We ran HSE06 on the (001) surface of SiSn (I213) (3.6 Å film, hydrogen-capped) and found that its ionization energy is 5.10 eV.
When a (100) slab of AgBS2 (thickness ≈ 13 Å, indices referred to the ordered cell, Te substituted for the outermost S) is calculated with PBEsol+D3(BJ), the ionization energy is 5.14 eV.
When WS2 (R3m) is measured, the ionisation energy is 5.74 eV (film, 1 layer). We ran r2SCAN+D3(BJ) on a 2D sheet of 3R-tungsten disulphide (4L) (remark: doubtful) and found that its ionization energy is 5.35 eV.
When the (11-20) surface of TlGeSbBr6 (P312) (7.1 Å film) is calculated with PBEsol, the ionization energy is 5.97 eV.
When RaAs2O6(10-11) surface (P-31m) (13.9 Å thick film) is calculated with r2SCAN, the ionization energy is 6.74 eV.
When a (11-20) slab of Mg2PbS3 (thickness: approx. 8 Å, indexing: ordered cell) is calculated with PBEsol, the ionization energy is 4.82 eV.
When the (110) surface of MgZnTe2 (I-42d) (11.1 Å film) is calculated with HSE06, the ionization energy is 6.02 eV.
When β-potassium tetrahydroborate(100) surface (9.3 Å thick film) is calculated with HISS, the ionization energy is 7.94 eV.
When Ga5N2P2As(100) surface (Imm2) (5.5 Å thick film) is calculated with r2SCAN, the ionization energy is 4.90 eV.
We ran LDA on the (001) surface of pyrite-type GeN2 (Pa-3) (4.7 Å film) and found that its ionization energy is 5.47 eV.
We ran PBEsol+U on the (0001) surface of Ho2O3 (P-3m1) (11.5 Å film) (remark: not the ground state) and found that its ionization energy is 6.29 eV.
When AcZnPO(100) surface (P4/nmm) (14.3 Å thick film) is calculated with HSE06, the ionization energy is 4.07 eV.
When Sr2HfTe4(010) surface (Pbam) (13.1 Å thick film) is calculated with LDA, the ionization energy is 4.52 eV.
We ran rVV10+SOC on BaBePH(11-20) surface (P3m1) (13.9 Å thick film) and found that its ionization energy is 3.79 eV.
We ran HISS on a 2D sheet of Hf3Ti2S4Se6 (remark: doubtful) and found that its ionization energy is 6.43 eV.
We ran WC on the (10-10) surface of BaTlSb (P63mc) (12.6 Å film) and found that its ionization energy is 2.87 eV.
We ran HSE12 on Pb3Sn2Se5(11-20) surface (R-3m) (4.3 Å thick film) and found that its ionization energy is 5.14 eV.
We ran PBEsol on Y3CuO6(110) surface (P-1) (5.8 Å thick film) and found that its ionization energy is 5.69 eV.
When a 2D sheet of Hf3Ti2Se8Te2 is calculated with HSE12s, the ionization energy is 5.22 eV.
We ran r2SCAN+D3(BJ)-ATM on the (010) surface of SrBiO2Br (P21/m) (6.4 Å film) (remark: doubtful: the cell's symmetry or starting geometry may have kept it from a lower structure) and found that its ionization energy is 5.33 eV.
We ran r2SCAN on Rb4BeP2(11-20) surface (R-3m) (8.6 Å thick film) and found that its ionization energy is 2.50 eV.
We ran PBEsol on the (11-20) surface of CsClF6 (R-3m) (11.4 Å film) and found that its ionization energy is 7.86 eV.
When a (110) slab of copper gallium ditelluride (CuGaTe2) (roughly 8 angstroms thick) is calculated with SCAN, the ionization energy is 4.85 eV.
When SrMg2O3(100) surface (Immm) (5.0 Å thick film) is calculated with PBEsol, the ionization energy is 4.06 eV.